We ran r²SCAN+rVV10 on Ni incorporated on the Pd sublattice (Ni_Pd) in Ba4Pd3 (I-43d, No. 220) (1-in-12 replacement) and found that its density of states within about 0.4 eV of the Fermi level is 0.561 states/eV per atom.
We ran DFT-PBEsol on a neutral H interstitial in Rh3Zn (P63/mmc) (24-atom cell, Rh-rich) and found that its defect formation energy is -0.21 eV.
When LaNbO4 (P2/c, No. 13) is calculated with DFT-r2SCAN, the theoretical widest gap near the Fermi level is 3.827 eV and the theoretical gap between filled and empty levels is 3.827 eV. When LaNbO4 (monoclinic fergusonite, C2/c) is measured, the band gap is 4.35 eV (powder, UV-vis diffuse reflectance).
When the (001) facet of ordered Hf0.8Ti0.2N (I4/m, No. 87) (thickness t = 6.7 Å) is calculated with DFT-r2SCAN, the surface energy is 1.58 J/m².
We ran DFT-PBEsol on the (001) facet of CeGaO3 (Pnma, No. 62) (thickness t = 8.1 Å) and found that its surface energy is 1.07 J/m².
We ran DFT-r2SCAN on a sheet of Pd5SnSe2 (I4/mmm) (1 layer) (remark: doubtful: it includes the strain energy of another functional's geometry) and found that its energy of formation is -0.40 eV per atom.
We ran DFT-r2SCAN on a neutral missing Ta atom (v_Ta) in ZrTi2TaGe2 (P4mm, No. 99) (24-atom simulation cell) and found that its mean outward shift of the defect site's first shell of neighbours is -0.016 Å and its largest shift of a host atom is 0.071 Å.
We ran DFT-PBEsol on the (10-10) facet of Hf2VC3 (P-3m1, No. 164) (thickness t = 8.2 Å) and found that its work function is 3.35 eV.
We ran DSH on a neutral As-on-P antisite (As_P) in B2PAs (Cm, No. 8) (36-atom supercell under +1.2% (10-10) biaxial strain ({211} of the parent cubic lattice)) and found that its theoretical widest gap near the Fermi level is 1.589 eV and its theoretical gap between filled and empty levels is 1.589 eV.
We ran HISS on a neutral missing S atom (v_S) (site 6 of 10) in Hf2ZrNb2S10 (P3m1, No. 156) (45-atom simulation cell) and found that its density of states within about 0.4 eV of the Fermi level is 0.345 states/eV per atom.
We ran SevenNet-0 (machine-learned potential) on Pb4SeS3 (Cmmm) and found that its energy of formation is -0.55 eV per atom.
We ran DFT (LDA) on InSbSe3 (Cmc21) (remark: doubtful: the gap is so narrow that the bands may be inverted) and found that its hole mass (harmonic mean over directions) is 0.411 m_e.
When Al incorporated on the In sublattice (Al_In) in YCo2In (Pmma, No. 51) (1-in-8 replacement) is calculated with r²SCAN+rVV10 (remark: doubtful: it includes the strain energy of another functional's geometry), the substitution energy is 0.07 eV.
We ran DFT-PBEsol on P incorporated on the Se sublattice (P_Se) (next to 1 Ge, 3 Li and 2 Zr) in Li2GeZrSe4 (P2/m, No. 10) (1-in-16 replacement) and found that its substitution energy is 1.27 eV.
When a neutral missing Se atom (v_Se) (site 6 of 6) in a sheet of ordered PtS0.5Se1.5 (relative to the pure elements, supercell of 36 atoms) is calculated with r²SCAN+SOC (remark: doubtful: it includes the strain energy of another functional's geometry), the defect formation energy is 2.13 eV.
When ordered Rb0.5Cs0.5Au2As0.25P0.75 (C222, No. 21) is calculated with DFT-r2SCAN, the density is 6.779 g/cm³, the mean distance to the nearest neighbour is 2.711 Å, the lattice constant a is 8.607 Å, the lattice constant b is 14.41 Å, the lattice constant c is 8.611 Å and the mean distance from P to its 4 nearest neighbours is 2.333 Å.